Simulation summary

CeRuPO in P4/nmm, at 15 GPa | DFT (LDA) | net spin moment: 0.1 Bohr magnetons per atom [experimental value: CeRuPO (tetragonal ZrCuSiAs type, P4/nmm) at ambient pressure: saturation moment per atom = 0.3 μB (single crystal, in a saturating field, in the basal plane, magnetization)]
CaCu5-type LaCo5 | DFT (LDA) | net spin moment: 1.2 Bohr magnetons per atom [experimental value: saturation moment per atom = 1.21 μB]